DFT results

La6Ir3Ag [P21/m]; DFT-r2SCAN; bulk modulus K 51 GPa
Li2TlSbCl6 [R-3]; r²SCAN + SOC; VB spin splitting 0.00 meV; valence-band spin-splitting coefficient α 0.00 eV Å; SOC-induced conduction-band spin splitting 0.00 meV; conduction-band spin-splitting coefficient α 0.00 eV Å
PtIn₅ [I4/mcm, #140]; DFT-r2SCAN; spectral extent of optical hyperbolicity 0.00 eV; average interband contribution to Im(ε) in the 800–2500 nm range 62
Li₄AlAsO₆ [C2, #5]; DFT-r2SCAN; average electron effective mass 0.77 m_e
Y₃Cu₃Ga [C2/m, #12]; DFT-r2SCAN; spectral extent of optical hyperbolicity 0.00 eV; average interband contribution to Im(ε) in the 800–2500 nm range 44
La₅RuIr₂ [Cm, #8]; DFT-r2SCAN; average volume per atom 31.5 Å³ per atom
CsCl-type MgRh [Pm-3m]; DFT-r2SCAN; N_4d(EF) of Rh in states/(eV·Rh atom) 0.58
La₂Ni₂Rh [Immm, #71]; DFT-r2SCAN; nearest-neighbour Ni–Ni distance 2.41 Å; shortest Ni–Rh bond length 2.62 Å; shortest La–Ni bond length 2.87 Å
Y₃Cu₄Sn₂Si₂ [Immm, #71]; DFT-r2SCAN; CIE 1976 lightness 75; a* 2; yellowness (b*) 0.00; C* 2
LaYRhAg [F4̄3m, #216]; DFT-r2SCAN; bulk modulus K 82 GPa
LuNpO₃ [Pnma, #62]; r²SCAN+U; n(Lu 5d) per atom summed over filled states 1.2; occupied Lu 5d band centre relative to the VBM -4.67 eV; n(Lu 4f) per atom summed over filled states 14; occupied Lu 4f band centre relative to the VBM -3.53 eV; n(Np 6d) per atom summed over filled states 1.2; occupied Np 6d band centre relative to the VBM -4.57 eV
TlCu₃Te₃ [R3̄, #148]; r²SCAN+rVV10; reflectivity at 450 nm 30 %; reflectivity at 550 nm 19 %; reflectivity at 633 nm 23 %; reflectivity at 650 nm 24 %
La₂Au₂SnGe [P3m1, #156]; DFT-r2SCAN; −ε′/ε″ (633 nm) 0.09; αs (opaque sample) 45 %; luminous transmittance T_lum for a 10 nm thin film 29 %; spectral extent of optical hyperbolicity 0.00 eV; average interband contribution to Im(ε) in the 800–2500 nm range 25
Ba₃Fe₂RhO₉ [P3̄m1, #164]; DFT-HSE06; maximum magnitude of the atomic-sphere moment μ(Fe) 3.87 μB; maximum magnitude of the atomic-sphere moment μ(Rh) 1.36 μB; maximum magnitude of the atomic-sphere moment μ(O) 0.25 μB
Ag₃PTe₄ [Pmn2₁, #31]; r²SCAN+rVV10; ΔEf 0.04 eV/atom
CaNi₂O₄ [Pnma, #62]; r²SCAN+U; average Ca Bader charge 1.56 e; average Ni Bader charge 1.42 e; average O Bader charge -1.10 e
LaNi4Rh [Cmmm]; DFT-r2SCAN; ε2 at 0.5 eV excluding the intraband (Drude) term 65; ε2 at 0.75 eV excluding the intraband (Drude) term 47; ε2 at 1 eV excluding the intraband (Drude) term 41; ε2 at 1.25 eV excluding the intraband (Drude) term 38; ε2 at 1.5 eV excluding the intraband (Drude) term 33; ε2 at 2 eV excluding the intraband (Drude) term 26
Hf₂Nb₂Al₃ [P6/mmm, #191]; DFT-r2SCAN; elastic constant C11 278 GPa; elastic constant C12 56.8 GPa; elastic constant C13 88.1 GPa; elastic constant C33 266 GPa; elastic constant C44 96.0 GPa
Mn₂GaCr₃S₈ [R3̄m, #166]; DFT-r2SCAN; shortest Mn–S bond length 2.38 Å; shortest Cr–S bond length 2.42 Å; shortest Ga–S bond length 2.45 Å
BaAu₂SnSe₃S [P1, #1]; r²SCAN+rVV10; average Bader volume of Ba 28.8 Å3; average Bader volume of Au 27.3 Å3; average Bader volume of Sn 19.5 Å3; average Bader volume of Se 31.2 Å3; average Bader volume of S 28.3 Å3
Sc₂Ni₂Au [P4/mbm, #127]; DFT-r2SCAN; magnitude of e²qQ/h at the Ni site 26.0 MHz; highest pure quadrupole resonance frequency of nickel 13.0 MHz
TeOF₂ [Pca2₁, #29]; r²SCAN+rVV10; average volume per atom 15.8 Å³ per atom; vs experimental value: TeOF2 (P21): volume = 15.07 Å³/atom (diffraction)
SrCa₂S₃ [Immm, #71]; DFT-r2SCAN; B/G ratio 1.46; longitudinal wave speed cL 6.11 km s⁻¹; transverse speed of sound 3.65 km s⁻¹; average sound velocity 4.04 km s⁻¹; Debye temp. 414 K; κL,min 0.88 W/m·K
BaMgAg2 [R-3m]; DFT-r2SCAN; shortest Mg–Ag bond length 2.83 Å; shortest Ba–Ag bond length 3.34 Å